1. CsGdCdSe3 (Cmcm, No. 63): r2SCAN0 (remark: in its own antiferromagnetic order) magnetic moment 0.00 μB per atom
2. YbPO4 (I41/amd): HSE06, corrected for spin-orbit coupling formation energy -3.02 eV per atom; vs experimental value: formation enthalpy = -1937 kJ/mol (powder, 298 K, oxide-melt drop solution calorimetry)
3. chalcopyrite zinc tin arsenide: AM05 bulk modulus 58 GPa
4. KEuSiS4 (P21, No. 4): rVV10 magnetic moment 0.86 μB per atom
5. rutile-type iridium dioxide: RPBE magnetic moment 0.00 μB per atom
6. Sm2Mn3Sb4S12 (C2/m, No. 12): PBE0 formation energy -1.03 eV per atom
7. half-Heusler HfPdSn (F-43m, No. 216): PET-MAD (a learned potential that was trained on r2SCAN), at its own relaxed structure and not DFT's formation energy -0.77 eV per atom
8. RbPb2Cl5 (P21/c), on the r2SCAN+rVV10 structure: HISS calculated least direct gap 5.13 eV; vs experimental value: band gap = 4.83 eV (monoclinic)